Task: estimate the revPBE result for the (110) facet of tungsten (W) [Im-3m, #229] (11.3 Å thick film) (remark: doubtful: it includes the strain energy of another functional's geometry).
Answer: specific surface energy 3.13 J/m^2
In the lab, W (Im-3m) shows a mean surface energy of 2.8 J/m² (crystal-vapor).

Q: What does vdW-DF give for a neutral W vacancy (V_W) (next to 3 S and 3 Se) in W2S3Se [Pmn21, #31] (24-atom host supercell, chemical potentials taken from the elemental phases) (remark: doubtful: it includes the strain energy of another functional's geometry)?
A: The formation enthalpy is 4.24 eV.

Task: estimate the PBE+D3(BJ) result for AuHg3S2 [Pmma, #51].
Answer: atomic volume 23.7 Å³ per atom

Task: estimate the PBEsol result for ZrGeSi4N8 [C2/m, #12].
Answer: G_H 171.2 GPa, isotropic Young's modulus in the Voigt–Reuss–Hill (VRH) scheme 418.6 GPa and highest zone-center phonon frequency of the computed cell 906.9 cm-1

Task: estimate the r²SCAN result for Zn substituting for Al (site 2 of 3) in D023 ZrAl3 [I4/mmm] (16.7% Zn).
Answer: lattice parameter along the a axis 4.007 angstrom, length of lattice vector c 17.04 angstrom, doped-site bond distance d_avg, averaged over the 12 nearest neighbours 2.902 angstrom and atomic volume change ΔΩ/Ω_0 -0.606 %

Task: estimate the PBE result for neutral As on the Sb site (As_Sb) (next to 4 Ga) in InGa3As2Sb2 [Amm2, #38] (32-site supercell).
Answer: average outward breathing displacement of the defect's nearest neighbours -0.121 angstrom and maximum host-atom displacement 0.130 angstrom

Q: What does PBEsol give for Te8Se (100) [C2, #5] (3.7 Å thick film)?
A: The specific surface energy is 0.18 J/m^2.

Task: estimate the PBEsol result for GaY2N3 [P3m1, #156].
Answer: lattice parameter along the a axis 3.536 angstrom and length of lattice vector c 8.710 angstrom

Q: What does r²SCAN give for SrCu2Sb2 (110) [P4/nmm, #129] (9.0 Å thick film)?
A: The mean density of states in a window of roughly ±0.2 eV centred on E_F is 0.420 states/eV per atom.

Q: What does PBEsol give for Cu substituting for Li in LiHg3 [P63/mmc] (under +1.2% of biaxial strain in the (0001) plane, 1 in 6)?
A: The mean density of states in a window of roughly ±0.4 eV centred on E_F is 0.275 states/eV per atom.

Q: What does PBEsol give for WN [P63mc]?
A: The lattice parameter along the a axis is 2.890 angstrom, the length of lattice vector c is 6.412 angstrom, the density ρ is 14.17 g/cc, the nearest-neighbor distance averaged over all atoms is 1.990 angstrom and the minimum interatomic distance is 1.990 angstrom.
Experimentally, WN (hexagonal, P-6m2) has a density of 15940 kg/m³.

Task: estimate the PBEsol result for In3Al2BN6 [P31m] (remark: doubtful).
Answer: relative permittivity ε_r (electronic contribution, averaged over directions) 7.532 and directionally averaged long-wavelength refractive index 2.744

Q: What does LDA give for an Ag dopant on a Si site (Ag_Si) (site 2 of 2) in GeSi3O8 [C2, #5] (1 out of 6)?
A: The net spin magnetic moment per cell is 1 μ_B and the largest atomic spin magnetic moment is 0.112 μ_B.

Task: estimate the r2SCAN+rVV10 result for Heusler TiCo2Sn [Fm-3m].
Answer: mean density of states in a window of roughly ±0.4 eV centred on E_F 0.216 states/eV per atom, spin polarisation of the electronic states near the Fermi level 89.01 % and largest atomic spin magnetic moment 1.208 μ_B
When it is measured, the ordered moment is 1.03 μB (for Co, Moment per Co).

Q: What does PET-OMAD-S (machine-learned potential) give for rock-salt InN [Fm-3m]?
A: The atomic volume is 12.6 Å³ per atom.
As measured, InN (P63mc) has a volume of 15.39 Å³/atom (diffraction).

Task: estimate the PBEsol result for ScAuGe [P63mc].
Answer: atomic volume 18.3 Å³ per atom
In experiments on it, the volume is 18.34 Å³/atom (diffraction).

Q: What does rev-vdW-DF2 give for a two-dimensional structure of HfSn2SSe5 [Cm, #8] (thickness 1 layer) (remark: doubtful: it includes the strain energy of another functional's geometry)?
A: The enthalpy of formation is -0.54 eV per atom.

Task: estimate the MACE-MPA-0 (machine-learned potential) result for a neutral Ga vacancy (V_Ga) in a sheet of gallium selenide (GaSe) (32-atom cell, Se-rich growth conditions).
Answer: formation enthalpy 0.69 eV

Task: estimate the PBEsol result for rutile vanadium dioxide [P42/mnm, #136].
Answer: magnetic moment 0.33 μB/atom

Q: What does LDA give for Y2InAlO6 [R3]?
A: The enthalpy of formation is -3.26 eV per atom.

Q: What does PBEsol give for A-type cerium(III) oxide (0001) (17.8 Å thick film)?
A: The specific surface energy is 0.81 J/m^2.

Q: What does PBE give for ZnHgTe2 (11-20) [R3m, #160] (6.8 Å thick film)?
A: The calculated bandgap is 1.04 eV.

Task: estimate the PBEsol result for MgNiO2 [R-3m, #166].
Answer: magnetic moment 0.50 μB/atom

Task: estimate the PBE result for SnGe (0001) [R-3m, #166] (21.5 Å thick hydrogen-passivated film).
Answer: slab thickness between the outermost non-H nuclei 18.51 angstrom and smallest separation between two non-hydrogen atoms 2.490 angstrom